[r2SCAN+D3(BJ)] BiSbSTe2 (space group R3m): computed band gap = 0.6 eV
[PBE0@PBE] ordered GaTe0.5Se0.5 (space group Cm), isolated sheet, 2 monolayers: computed band gap = 2.8 eV [observed: GaTe0.5Se0.5 (alloy, monoclinic, C2/m): band gap 1.8 eV (nanostructure, photoluminescence)]
[r2SCAN] OsRuB4 (space group Pmm2), (110) face, 9.7 Å thick layer: computed band gap = 0.0 eV
[LDA] LaB5C (space group P4mm), (110) face, 11.8 Å thick layer: computed band gap = 0.0 eV